DFT results

GGA-PBE predicts that Cu4SbAs (P4mm) has a DOS within ~0.2 eV of EF of 0.341 states/eV per atom. In the lab, BPO4 (I-4) shows a volume of 10.38 Å³/atom (diffraction). WC gives cristobalite-type BPO₄ a volume per atom of 10.7 Å³ per atom. r²SCAN gives LiAg2Pb (Fm-3m) (on the lattice of LiAg2Sn) a DOS within ~0.2 eV of EF of 0.221 states/eV per atom and a mean magnitude of the group velocity on the Fermi surface of 11.88 10⁵ m/s. PET-OMat-S (machine-learned potential) gives InAlSb2 (R3m) a volume per atom of 33.3 Å³ per atom. As measured, WSSe (Janus 2H-type monolayer, P3m1) has a highest zone-centre phonon of 423 cm⁻¹ (monolayer, 10 K, Raman). PBE+D3(BJ) predicts that WSSe (R3m) (remark: without LO-TO splitting) has an ω_max(Γ) of 414 1/cm. Experimentally, Fe (Im-3m) has a = 2.866 Å (α) and a density of 7.9 g/cm³ (bcc, 298 K). GGA-PBE predicts that bcc Fe (Im3̄m) has an a-axis lattice constant of 2.832 Å, a D_calc of 8.162 g cm⁻³ and a ⟨dNN⟩ of 2.453 Å. As measured, SnS2 (P-3m1) has a formation enthalpy of -167 kJ/mol (298 K). r2SCAN+D3(BJ) gives SnS₂ (tin sulfide) (Fd3̄m) an enthalpy of formation of -0.58 eV per atom. HSE gives a two-dimensional crystal of As₂Te₃ (+1.5% uniaxial strain along a shortest lattice vector) a theoretical minimum vertical band gap of 1.202 eV. GGA-PBEsol predicts that delta-WN (P-6m2) (+1.5% uniaxial strain along [11-20]) has a DOS within ~0.2 eV of EF of 0.489 states/eV per atom, a mean magnitude of the group velocity on the Fermi surface of 7.252 10⁵ m/s, an E_strained − E_unstrained of 3.705 meV atom⁻¹ and a uniaxial stress (tension positive) of 8.154 GPa. GGA-PBEsol gives MnF₂ (manganese fluoride) (P4₂/mnm) (on the lattice of CuF2) a net magnetic moment μ of 1.67 μ_B/atom. HSE06@PBE predicts that B4N3P (P-6m2) has a theoretical Eg of 0.38 eV. PET-MAD-S 1.6 (machine-learned potential) gives Nb₃Te₄ (niobium telluride) (P6₃/m) an elastic stiffness constant C44 of 54.67 GPa, an isotropic Poisson ratio (VRH) of 0.263, a polycrystalline longitudinal elastic wave velocity vl of 3.653 km/s, a speed of sound (shear waves, polycrystal) of 2.071 km/s and a Debye temperature ΘD from the average sound velocity of 230.0 K.